Computed values

CaUSi (P4/nmm, No. 129) / r²SCAN / net spin moment: 0.00 μB per atom
TaPt(110) (Cmcm, No. 63) / PBE / surface energy per unit area: 2.05 J m-2
germanium-doped GaAs with a dopant concentration of 10^16.4 cm⁻³, annealed at 350 °C after growth at 550 °C, an anion share of 0 and a hydrogen partial pressure of 10^−3.5 bar / our DFT code (r2SCAN) / log₁₀ of the valence-band hole concentration in cm⁻³: 16.47 / decimal logarithm of the solubility in atoms per cubic centimetre: 19.74 / dopant supersaturation: -0.971 eV
β-Li2BeSiO4 / r²SCAN / net spin moment: 0.00 μB per atom
Rh5Ga4Ge (R-3m, No. 166), H interstitial (H_i) / r²SCAN / E_b of one added H atom: -1.07 eV / change in cell volume induced by one extra hydrogen atom: 4.2 Å3 / change in the cell's net magnetic moment due to a single hydrogen interstitial: 0.00 μB
CsPd5Pb3 (P4/mmm, No. 123) / r²SCAN / ρ_calc: 9.79 g cm⁻³ / decomposition energy (negative if stable): 15 meV atom⁻¹ / cohesive energy (E_coh): 3.61 eV atom⁻¹ / N(E_F): 0.20 per eV per atom
TlGePS (Pmn2_1, No. 31) / r2SCAN+rVV10 / net spin moment: 0.00 μB per atom
Lu3Y2Pt2In (I-42m, No. 121) / r²SCAN / ΔE_f: -0.91 eV atom⁻¹
AsS2 (Pm, No. 6) / r2SCAN+rVV10 / ρ_calc: 3.19 g cm⁻³ / cohesive energy (E_coh): 3.03 eV atom⁻¹
SiO2: α-quartz with 1 Al, 1 C and 3 H added, and 2 Si removed, in charge state −1, structure c7435b / r²SCAN / energy relative to the starting structure: -0.15 eV
BiCdO2Cl (C2/m, No. 12) / r2SCAN+rVV10 / ΔE_f: -1.25 eV atom⁻¹
USiS (P4/nmm, No. 129) / r²SCAN (remark: the magnetic order is undecided) / net spin moment: 0.00 μB per atom
B19 MoPt / PBE / average volume per atom: 15.4 A^3/atom
LiOs(0001) (P-6m2, No. 187) / PBE / surface energy per unit area: 1.08 J m-2
Cs2CaBr4 (I4/mmm, No. 139) / r2SCAN+rVV10 / net spin moment: 0.00 μB per atom
Pb4O3IF (P42/mnm) / r2SCAN+rVV10 / net spin moment: 0.00 μB per atom
MoTe2 doped to 10^20.32 cm⁻³ with niobium and grown at 800 °C with the anion chemical potential a fraction 0.85 of the way from the anion-poor to the anion-rich limit / our DFT code (r2SCAN) / log₁₀ of the valence-band hole concentration in cm⁻³: 20.32 / acceptor level above the valence band maximum: 0.0649 eV / decimal logarithm of the solubility in atoms per cubic centimetre: 20.71 / dopant supersaturation: -0.171 eV
MgCoGe (P4/nmm, No. 129) / r²SCAN (remark: the magnetic order is undecided) / largest atomic magnetic moment: 0.42 μB / J_s: 0.00 T / abs((N_↑ − N_↓)/(N_↑ + N_↓)) at E_F: 0.0 % / ferromagnetic stabilization energy relative to the lowest competing magnetic order: -1 meV per magnetic atom
DyScNi4 (F-43m) / r²SCAN / ΔE_f: -0.45 eV atom⁻¹
HfO2: polar orthorhombic HfO2 with 2 O, 1 Zr and 2 H added, and 1 Hf removed, in charge state +2, structure cdfca2 / our DFT code (PBEsol) / energy relative to the starting structure: -0.53 eV
Ni2OsIr2Pt (P4/mmm, No. 123) / r²SCAN / net spin moment: 0.35 μB per atom
PuAl4 (Imma, No. 74) / r²SCAN / net spin moment: 0.00 μB per atom
SmNiSb (P6_3/mmc, No. 194) / r²SCAN / average volume per atom: 22.0 A^3/atom
TiAuSn (F-43m, No. 216) / r2SCAN+rVV10 / largest atomic magnetic moment: 0.87 μB / J_s: 0.18 T / abs((N_↑ − N_↓)/(N_↑ + N_↓)) at E_F: 92 % / ferromagnetic stabilization energy relative to the lowest competing magnetic order: 3 meV per magnetic atom
GaP, doped with 10^18.3 cm⁻³ Mg, grown at 720 °C with anion share 0.9 and 10^−1 bar of hydrogen, annealed at 550 °C / VASP (PBEsol with hybrid band edges) / log₁₀ of the valence-band hole concentration in cm⁻³: 17.82 / common logarithm of the compensating charge per cubic centimetre: 18.01 / dopant supersaturation: 0.514 eV
Fe Σ5(210) GB with B / spin-polarised PBE / GB segregation energy: -2.72 eV per solute / grain boundary embrittling potency: -1.13 eV per solute / segregation energy of the most weakly bound solute: -2.72 eV / excess volume per GB area ΔV/A: 0.525 angstrom
MnFeCo4Ge2 (P4/mmm, No. 123) / r²SCAN / largest atomic magnetic moment: 3.32 μB / J_s: 1.39 T / abs((N_↑ − N_↓)/(N_↑ + N_↓)) at E_F: 100 % / ferromagnetic stabilization energy relative to the lowest competing magnetic order: 154 meV per magnetic atom
CsSmS2 (R-3m) / r2SCAN+rVV10 / average volume per atom: 30.0 A^3/atom
CoTh2N3 (Immm, No. 71) / HSE06 / calculated energy band gap: 0.00 eV
Li3Pd2H2 (I4/mmm, No. 139) / r²SCAN / ρ_calc: 5.34 g cm⁻³ / decomposition energy (negative if stable): 43 meV atom⁻¹ / cohesive energy (E_coh): 2.92 eV atom⁻¹ / N(E_F): 0.21 per eV per atom
Ce2SnS5 (Pbam) / r²SCAN (remark: the magnetic order is undecided) / largest atomic magnetic moment: 0.90 μB / J_s: 0.12 T / abs((N_↑ − N_↓)/(N_↑ + N_↓)) at E_F: 81 % / ferromagnetic stabilization energy relative to the lowest competing magnetic order: 2 meV per magnetic atom [experiment: ordered moment 1.15 μB (for Ce, in the basal plane, 1.8 K, SQUID magnetometry)]
ScZrF7 (P4_2nm, No. 102), anion: F / r²SCAN / hydrolysis energy (forming HF): 0.55 eV per H₂O